1. BaYAuSe3 (space group Cmcm): DFT-HSE06 volume 26.9 Å³/atom
2. Sc3AsTe2 (space group R-3m): DFT-r2SCAN volume 23.7 Å³/atom
3. Nd2Ni2Al (space group Immm): DFT-r2SCAN volume 20.0 Å³/atom
4. Lu8Bi7VO32 (space group C2): r2SCANh volume 12.4 Å³/atom
5. Hg4MnIn2Te8 (space group I-4m2): r2SCAN+rVV10 volume 34.2 Å³/atom
6. FeGa4 (space group Im-3m): DFT-r2SCAN volume 17.0 Å³/atom
7. Cu2InO4 (space group I41/a): r2SCAN+U volume 10.3 Å³/atom
8. Bi2OS2 (space group P4/nmm): r2SCAN+rVV10 volume 21.7 Å³/atom
9. Ba2PtSn6 (space group Amm2): r2SCAN+rVV10 volume 30.6 Å³/atom
10. cubic BaZrO3 (space group Pm-3m): r2SCAN+rVV10 volume 14.8 Å³/atom; vs measured: volume 14.73 Å³/atom (diffraction)
11. PtBiSb (space group P213): DFT-PBEsol volume 23.9 Å³/atom
12. In3Al8SbP12 (space group P1): DFT-r2SCAN volume 22.2 Å³/atom